Simulation summary

At the vdW-DF-cx level, C15 ZrMo2 (Fd-3m) shows a cell volume per atom of 17.9 A^3/atom. In experiments on it, the volume is 18.15 Å³/atom (diffraction).
According to B3LYP, chalcopyrite lithium indium ditelluride has a cell volume per atom of 34.8 A^3/atom.
At the vdW-DF3-opt2 level, cubic Cu$_{12}$Sb$_4$S$_{13}$ (I$\bar{4}$3m) shows a cell volume per atom of 18.8 A^3/atom. Experiment gives Cu12Sb4S13 (I-43m) a volume of 19.00 Å³/atom (295 K, diffraction).
At the PET-MAD (a learned potential that was trained on r2SCAN), at its own relaxed structure and not DFT's level, scheelite strontium tungsten oxide shows a cell volume per atom of 14.6 A^3/atom.
At the rev-vdW-DF2 level, Rb3Ti3O(PO4)3(P2O7) (Pca21) shows a cell volume per atom of 13.9 A^3/atom.
At the PBE0 level, metallic silver shows a cell volume per atom of 17.7 A^3/atom. Measurements on Ag (Fm-3m) find a volume of 16.87 Å³/atom (diffraction).
According to GGA-PBE, tetragonal NaInTe$_2$ (I4/mcm) has a cell volume per atom of 32.2 A^3/atom. In the lab, NaInTe2 (I4/mcm) shows a volume of 31.53 Å³/atom (diffraction).
At the BEEF-vdW level, monoclinic Ba$_2$V$_2$Te$_2$O$_{11}$ (P2$_1$/m) shows a cell volume per atom of 17.4 A^3/atom. Experimentally, it has a volume of 16.18 Å³/atom (293 K, diffraction).
According to r2SCAN+rVV10, chalcostibite copper antimony disulphide has a cell volume per atom of 20.5 A^3/atom. Experiment gives CuSbS2 (Pnma) a volume of 20.69 Å³/atom (diffraction).
At the r2SCAN+U, at 300 K with vibrations level, Ca2Fe2O5 (Pnma) shows a cell volume per atom of 12.6 A^3/atom. Experiment gives it a volume of 12.40 Å³/atom (diffraction).
At the GGA-PBE level, B2 ErAu shows a cell volume per atom of 22.7 A^3/atom. In the lab, it shows a volume of 22.08 Å³/atom (diffraction).
At the rev-vdW-DF2 level, chromium germanium carbide MAX phase shows a cell volume per atom of 11.1 A^3/atom.
At the LAK level, tetragonal barium manganese arsenide (I4/mmm) shows a cell volume per atom of 24.7 A^3/atom.
According to RPBE, tetragonal potassium hyperoxide (I4/mmm) has a cell volume per atom of 19.8 A^3/atom. When it is measured, the volume is 18.16 Å³/atom (diffraction).
According to HSE, zircon dysprosium orthovanadate has a cell volume per atom of 13.2 A^3/atom. In experiments on it, the volume is 13.42 Å³/atom (diffraction).
According to vdW-DF-cx, NbN (Fm-3m) has a cell volume per atom of 10.6 A^3/atom. In experiments on NbN (Fm-3m), the volume is 10.57 Å³/atom (diffraction).
At the rev-vdW-DF2 level, trigonal lithium metaniobate shows a cell volume per atom of 10.7 A^3/atom. When it is measured, the volume is 10.63 Å³/atom (293 K, diffraction).
At the PET-OMat (a learned potential that was trained on PBE), at its own relaxed structure and not DFT's level, cubic sodium hydride (Fm$\bar{3}$m) shows a cell volume per atom of 14.1 A^3/atom. When it is measured, the volume is 14.53 Å³/atom (diffraction).
At the r²SCAN level, orthorhombic lanthanum nickel dicarbide (Amm2) shows a cell volume per atom of 13.9 A^3/atom.
According to HSE06+D3, trigonal (NH$_4$)$_6$Sb$_4$(SO$_4$)$_3$F$_{12}$ (P3) has a cell volume per atom of 10.2 A^3/atom.
According to rev-vdW-DF2, hafnium tin carbide MAX phase has a cell volume per atom of 17.2 A^3/atom.
According to r2SCAN0, trigonal barium nickel tantalate (P$\bar{3}$m1) has a cell volume per atom of 13.4 A^3/atom. When it is measured, the volume is 13.53 Å³/atom (diffraction).
At the optB86b-vdW level, C14 zirconium dialuminide shows a cell volume per atom of 17.5 A^3/atom.
At the MS2 level, tetragonal ScAg$_2$ (I4/mmm) shows a cell volume per atom of 18.3 A^3/atom.
According to revPBE+D3, monoclinic Ba$_2$GaSe$_4$ (P2$_1$/c) has a cell volume per atom of 29.7 A^3/atom.
According to r2SCAN-L, CsCuS6 (P-1) has a cell volume per atom of 26.0 A^3/atom. As measured, it has a volume of 25.24 Å³/atom (diffraction).
At the GGA-PBEsol level, monoclinic lanthanum calcium oxoborate (Cm) shows a cell volume per atom of 12.7 A^3/atom. Experiment gives it a volume of 13.01 Å³/atom (diffraction).
According to PBE+U, monoclinic AlVTe$_2$O$_8$ (P2$_1$/c) has a cell volume per atom of 14.0 A^3/atom. As measured, AlVTe2O8 (P21/c) has a volume of 13.05 Å³/atom (298 K, diffraction).
According to PET-MAD (a learned potential that was trained on r2SCAN), at its own relaxed structure and not DFT's, B11 ZrAg (P4/nmm) has a cell volume per atom of 20.1 A^3/atom. Experimentally, ZrAg (P4/nmm) has a volume of 19.85 Å³/atom (diffraction).
According to optB88-vdW, orthorhombic SrMgSnSe$_4$ (Fdd2) has a cell volume per atom of 29.2 A^3/atom. Experimentally, it has a volume of 28.47 Å³/atom (293 K, diffraction).
According to HSE, Y2C electride (R-3m) has a cell volume per atom of 23.1 A^3/atom. In experiments on it, the volume is 22.71 Å³/atom (diffraction).
According to rev-vdW-DF2, orthorhombic NaB$_{15}$ (Imma) has a cell volume per atom of 7.9 A^3/atom. When NaB15 (Imma) is measured, the volume is 7.92 Å³/atom (diffraction).